DFT results

Crystal	Space group	Case	Method	Remark	Result	expt.
Rb$_{2}$Ca$_{2}$AsSb	P4mm	-	DFT (PBEsol)	-	average electron effective mass 0.22 m_0	-
Mg2PbSiPAs3	P1	-	SevenNet-0 (machine-learned potential)	-	formation energy per atom -0.21 eV atom⁻¹	-
MgCdZn$_{2}$S$_{4}$ (magnesium cadmium zinc sulfide)	Amm2	-	DFT (r2SCAN)	-	static dielectric constant 8.1	-
CsRb$_{2}$MgBr$_{5}$ (cesium rubidium magnesium bromide)	Immm	-	PET-MAD-S 1.6+D3(BJ) (machine-learned potential)	-	VRH shear modulus G 8.24 GPa; Hill Young's modulus E$_{H}$ 21.33 GPa; ν$_{VRH}$ 0.295; speed of sound (longitudinal, polycrystalline) 2.767 km s⁻¹; polycrystalline transverse sound velocity 1.492 km s⁻¹; Debye temperature from elastic constants 149.8 K	-
wurtzite zinc sulfide	-	+4.5% [1$\bar{1}$00]/[0001] shear strain	HISS	without LO-TO splitting	highest phonon wavenumber at q = 0 (without LO–TO splitting) 347 cm-1	unstrained ZnS (F-43m): highest zone-centre phonon 277.5 cm⁻¹ (16 K, Raman scattering)
intermetallic LaNi$_{2}$	Fd$\bar{3}$m	lattice parameters set to LaRh$_{2}$ values	hybrid DFT (HSE06)	doubtful: the cells may be in different spin or electronic states, so their differences needn't come from the stated change; without LO-TO splitting	highest phonon wavenumber at q = 0 (without LO–TO splitting) 172 cm-1	-
1T-SnSe2	P-3m1	+4.5% uniaxial strain along [11-20]	TASK	-	calculated bandgap 0.90 eV	unstrained SnSe2 (trigonal, P-3m1): band gap 0.97 eV
CdIn$_{2}$Te$_{2}$Se$_{2}$	C2	-	PET-OMat-S (machine-learned potential)	-	cell volume per atom 33.9 Å³/atom	-